Calculated properties

Ir3InB [R-3m] by r2SCAN+SOC → DOS within ~0.4 eV of E$_F$ 0.421 states/eV per atom
Sc6RhAs2 [P-62m] by SevenNet-0 (machine-learned potential) → enthalpy of formation -0.92 eV atom⁻¹
Hf$_4$GaAsN$_2$ [#187] by r2SCAN+SOC → DOS within ~0.2 eV of E$_F$ 0.304 states/eV per atom
PtS [#84], substitutional Ag impurity at the Pt site (AgPt) (site 2 of 3), on 1 of 16 sublattice sites by r²SCAN → substitution energy 1.02 eV
infinite-layer SrCuO$_2$, substitutional Ga impurity at the Cu site (GaCu), on 1 of 8 sublattice sites by r²SCAN → substitution energy -1.77 eV
BaRu$_2$BP [#107], (100) face, thickness t = 6.0 Å by HSE → DOS within ~0.2 eV of E$_F$ 0.343 states/eV per atom
Sc$_2$PdGa$_3$ [#194], (10-10) face, thickness t = 13.7 Å by HSE (remark: doubtful: it includes the strain energy of another functional's geometry) → surface energy σ 1.22 J/m^2
epsilon-InSe, substitutional Sc impurity at the In site (ScIn) (site 1 of 2), on 1 of 16 sublattice sites by HSE06+D3(BJ) → calculated maximum bandgap in the neighbourhood of the Fermi energy 0.963 eV, calculated occupied-unoccupied gap 0.963 eV; vs measured: undoped InSe (P-6m2): band gap = 1.31 eV (4 K, near-band-edge photoluminescence peak)
Hf8C3N4 [C2/m], Sn substituting for Hf (next to 1 C and 4 N), 1 in 16 by r2SCAN+D3(BJ) → DOS within ~0.4 eV of E$_F$ 0.259 states/eV per atom
GeSc2Te4 [I-4] by r²SCAN → single-crystal elastic constant C44 4.48 GPa, VRH Poisson's ratio 0.395, aggregate compressional wave velocity V$_P$ 2.421 km/s, aggregate shear-wave velocity V$_S$ 1.009 km/s, θ$_D$ from the mean sound velocity 101.6 K
chalcopyrite CdSiAs$_2$, substitutional Y impurity at the Cd site (YCd), on 1 of 8 sublattice sites by GGA-PBEsol → calculated maximum bandgap in the neighbourhood of the Fermi energy 0.672 eV, calculated occupied-unoccupied gap 0.000 eV; vs measured: undoped CdSiAs2 (chalcopyrite, I-42d): band gap = 1.55 eV (298 K, direct)
Zr$_2$TaSe$_6$ [#148] by rVV10 (remark: doubtful: the average over energy may be far from the value at the Fermi level itself, and can even change the other way) → DOS within ~0.2 eV of E$_F$ 0.438 states/eV per atom
Hf$_2$Nb$_2$TaTi$_3$C$_8$ [#1] by HSE12+SOC (remark: doubtful: it includes the strain energy of another functional's geometry) → E$_{mix}$ (ref. HfNbTi$_2$C$_4$ and HfNbTa$_2$C$_4$, both C2/m) -12.04 meV per atom
Mn$_2$NiO$_8$, substitutional Tc impurity at the Mn site (TcMn) in a sheet, on 1 of 6 sublattice sites by GGA-PBEsol (remark: doubtful) → E$_{vac}$ − E$_{VBM}$ 7.59 eV
CoNi2Al2 [I4/mmm] by MACE-MPA-0 (machine-learned potential) → G$_{Hill}$ 75.85 GPa, aggregate Young's modulus Y (VRH) 197.3 GPa, single-crystal elastic constant C11 218.3 GPa, single-crystal elastic constant C12 146.1 GPa, single-crystal elastic constant C13 135.9 GPa, single-crystal elastic constant C33 212.8 GPa
La5Ag4Cu [P4/mmm], (101) surface, 14.5 Å film by GGA-PBEsol → work function 3.27 eV